DFT results

According to GGA-PBE, LuSi (110) (Pnma) has a surface energy of 1.3 J/m2. At the r²SCAN level, kotulskite (PdTe) (P6_3/mmc) shows a magnetic moment of 0.0 μB/atom. According to HSE06 with PBE spin-orbit shift and PBE potential alignment, the cation-first junction between Al4AsSb3 and underlying InAs held at +0% strain (remark: positive if it keeps its carrier in the second material) has a valence band offset of -0.102 eV and a conduction band offset of 0.979 eV. According to r²SCAN, AsOCl (P2_1/c) has a volume of 21 Å³/atom. At the r²SCAN+rVV10 level, RbTa2PS2 (P6_3/mmc) shows a magnetic moment of 0.0 μB/atom. According to r²SCAN, CoRhO3 (R-3) has a density of 7.34 g/cm³, an energy above competing phases of 42 meV/atom and a cohesive energy of 4.82 eV/atom. At the r²SCAN level, CaZnSi5As (P-3m1) shows a volume of 21 Å³/atom. According to a hybrid's calculation of manganese's light (HSE06 ΔSCF on r²SCAN+U's structure, scaled to measurement), CsCaZrF7 (Cmcm) (ion: Mn2+) has an energy of Mn²⁺'s emission of 2.37 eV. At the r²SCAN level, BAs:Ge ([Ge] = 10^18 cm⁻³, growth temperature 900 °C, anion share 0.7) shows a log10 of the holes per cm³ of 17.83, an acceptor level of 0.0503 eV and a supersaturation of -0.215 eV. At the r²SCAN+D4 level, ZnSbO2Br (P4mm) shows a formation energy of -1.4 eV/atom. At the PET-MAD level, ThRuZn (210) (Pnma) shows an adsorption energy of whole CH4 by a learned potential, which relaxed the structures of -0.22 eV. At the HSE level, TaOF3 (Cmcm) shows a computed least direct gap of 5.22 eV.